DFT results

crystal & space group & system & functional & remark & result & expt. \\
\hline
monoclinic Hg₂MgSSe₄TeZn₃ & Cm & superlattice with a 1 + 1 repeat & revTPSS & doubtful: it includes the strain energy of another functional's geometry & E_form -0.51 eV/atom & - \\
orthorhombic palladium gold selenide PdAu₂Se & Cmcm & - & WC & - & density of electronic states g(E) within roughly 0.4 eV on either side of the Fermi level 0.375 states/eV per atom & - \\
CsCl-type MnNi & - & - & DFT (LDA) & - & computed bandgap 0.00 eV & MnNi (L1_0, P4/mmm): band gap 0 eV (a metal, no gap) \\
tetragonal Ta-Ti-W-Ru compound Ta₂Ti₂WRu₃ & P4/mmm & superlattice with a 4 + 4 repeat & r2SCAN+SOC & - & density of electronic states g(E) within roughly 0.4 eV on either side of the Fermi level 0.595 states/eV per atom & - \\
tetragonal Nb-Au-Zn compound NbAu₃Zn₂ & P4/mmm & - & DFT-r2SCAN & - & density of electronic states g(E) within roughly 0.4 eV on either side of the Fermi level 0.402 states/eV per atom & - \\
wurtzite ZnS & P63mc & - & DFT-r2SCAN & - & elastic constant C33 151.9 GPa; elastic constant C44 29.62 GPa; Poisson's ratio from the Hill-averaged bulk and shear moduli 0.304; longitudinal wave velocity of the polycrystalline aggregate 5.506 km s⁻¹; polycrystalline transverse sound velocity 2.921 km s⁻¹; Debye temperature (elastic) 360.5 K & C33 140 GPa (single crystal, ultrasonic), C44 28.6 GPa, Poisson's ratio 0.31 (single crystal); ZnS (F-43m): transverse speed of sound 2.78 km/s (from the shear modulus and density); ZnS (phase not stated): Debye temperature 310 K; ZnS (sphalerite, F-43m): longitudinal speed of sound 5.36 km/s \\
tetragonal rubidium gold carbide RbAuC₂ & P4/mmm & - & TASK & - & energy at which optical absorption first reaches 10 per micrometre 3.139 eV; power reflection coefficient at 589 nm 11.45 %; refractive index at 589 nm 2.023; extinction coefficient at 589 nm 0.000; refractive index at 193 nm 1.437; extinction coefficient at 193 nm 0.505 & - \\
monoclinic scandium indium niobium oxide ScInNb₂O₈ & P2₁ & superlattice with a 2 + 2 repeat & DFT-PBEsol & doubtful & hole effective mass mh* harmonically averaged over directions 3.444 m_e & - \\
InSb₂Te₄ & - & two-dimensional crystal, parallel-stacked bilayer, Te on top of Sb & optPBE-vdW & - & interlayer binding energy of the bilayer 0.329 J/m2 & - \\
Co2NiAl & Fm-3m & - & TM & - & density of electronic states g(E) within roughly 0.4 eV on either side of the Fermi level 0.789 states/eV per atom; DOS spin polarization near EF -45.10 %; maximum site-projected spin moment 1.157 μ_B & - \\
TiVN2 & P-3m1 & 3 + 3 superlattice & DFT-PBEsol & - & density of electronic states g(E) within roughly 0.4 eV on either side of the Fermi level 0.629 states/eV per atom & - \\
orthorhombic Hf-Rh-Pd-Ag compound HfRhPdAg & Pmmm & - & PET-OMAD-S (machine-learned potential) & - & Debye temperature (elastic) 332.0 K & - \\
orthorhombic Ti-Pb compound Ti₂Pb & Cmcm & - & LAK & doubtful: it includes the strain energy of another functional's geometry & E_form 0.09 eV/atom & - \\
tetragonal Co-Ag-Al-Sn compound Co₄Ag₂AlSn & P4/mmm & superlattice with a 1 + 1 repeat & DFT (LDA) & doubtful & elastic constant C44 133.4 GPa; MAE per atom (> 0 for easy axis) 0.004 meV/atom; MAE density (easy axis if positive) 0.049 MJ/m³; mL (most magnetic element) 0.043 μ_B; Poisson's ratio from the Hill-averaged bulk and shear moduli 0.383; longitudinal wave velocity of the polycrystalline aggregate 5.022 km s⁻¹ & - \\
hexagonal ordered Hf₂OsAl₁.₅In₁.₅ & P6̄m2 & superlattice with a 1 + 1 repeat & MS0 & - & E_form -0.27 eV/atom & - \\
rhombohedral hafnium iron arsenide Hf₂Fe₃As₂ & R3m & - & DSH & - & computed bandgap 1.00 eV & - \\
rhombohedral tantalum titanium germanide Ta₃Ti₃Ge₂ & R32 & superlattice with a 1 + 1 repeat & DFT-r2SCAN & - & ρ 10.47 g/cm^3; average nearest-neighbor distance 2.616 Å; a 7.203 Å; unit cell dimension c 8.810 Å; average nearest-neighbor distance around Ti (CN = 14) 2.962 Å; average nearest-neighbor distance around Ta (CN = 14) 2.955 Å & - \\
RuSi2 & P4/mmm & - & DFT-PBEsol & - & E_form -0.49 eV/atom & RuSi2 (phase not stated): formation enthalpy -16 kcal/mol (298 K) \\
TaSbRh6 & P4/mmm & 1 + 1 superlattice & DFT-PBEsol & - & atomic volume 14.6 Å3/atom & - \\
monoclinic AgCdCuS₂Se₂Sn & C2 & superlattice with a 1 + 1 repeat & DFT-r2SCAN & - & atomic volume 24.4 Å3/atom & - \\
cubic ordered Ta₀.₅Nb₀.₅V₂ & F4̄3m & - & revTPSS & - & density of electronic states g(E) within roughly 0.4 eV on either side of the Fermi level 1.351 states/eV per atom & - \\
monoclinic Hg₃S₂Se & Cc & - & r2SCAN+rVV10 & - & atomic volume 26.9 Å3/atom & - \\
orthorhombic ordered Ti₃Te₀.₅S₀.₅ & Amm2 & superlattice with a 1 + 1 repeat & r2SCAN+SOC & - & E_form -0.62 eV/atom & - \\
tetragonal Y-Ru-Zn compound Y₃Ru₂Zn & P4/mmm & - & DFT-PBEsol & doubtful: the average over energy may be far from the value at the Fermi level itself, and can even change the other way & density of electronic states g(E) within roughly 0.4 eV on either side of the Fermi level 0.625 states/eV per atom & - \\
CrFeIr6 & P4/mmm & 1 + 1 superlattice & DFT (LDA) & doubtful & MAE per atom (> 0 for easy axis) 0.081 meV/atom; MAE density (easy axis if positive) 0.992 MJ/m³; mL (most magnetic element) 0.164 μ_B & - \\
rhombohedral V-Mo-Sn compound V₃Mo₃Sn₂ & R32 & superlattice with a 1 + 1 repeat & HSEsol & - & density of electronic states g(E) within roughly 0.4 eV on either side of the Fermi level 0.390 states/eV per atom & - \\
orthorhombic hafnium vanadium nickel germanide HfVNi₂Ge₂ & Pmm2 & superlattice with a 2 + 2 repeat & DFT-r2SCAN & - & E_form -0.44 eV/atom & - \\
MoPd2 & I4/mmm & - & DFT-PBEsol & - & density of electronic states g(E) within roughly 0.4 eV on either side of the Fermi level 0.744 states/eV per atom; isotropic shear modulus μ (Hill approximation) 106.4 GPa; E_VRH 277.1 GPa; elastic constant C11 422.8 GPa; elastic constant C12 104.0 GPa; elastic constant C13 173.4 GPa & - \\
tetragonal Y-Pt-Zn compound Y₃PtZn₂ & P4/mmm & - & PET-OMat-S (machine-learned potential) & - & B0 71 GPa & - \\
FrCsPtH2 & P4/mmm & 2 + 2 superlattice & DFT-HSE06 & - & computed bandgap 2.05 eV & - \\
monoclinic Sr-Ca-Pd-Ga compound SrCaPd₂Ga & C2 & superlattice with a 1 + 1 repeat & DFT-r2SCAN & - & average nearest-neighbor distance around Sr (CN = 15) 3.460 Å; average nearest-neighbor distance around Ca (CN = 15) 3.418 Å & - \\
Rh6FeIr & P-3m1 & 2 + 2 superlattice & TM & doubtful: it includes the strain energy of another functional's geometry & E_form -0.01 eV/atom & - \\